Calculated properties

Si [Ia-3]; LDA (remark: doubtful); Debye temperature from elastic constants: 609.2 K; vs measured: Debye temperature 517 K (polycrystal, calorimetric, low-temperature heat capacity)
monoclinic ZrO2 [P21/c], -1.5% biaxial strain in the (010) plane; PBEsol; computed E_g (direct): 3.613 eV; vs measured: unstrained ZrO2 (monoclinic, P21/c): smallest direct gap 5.3 eV (electron energy loss spectroscopy)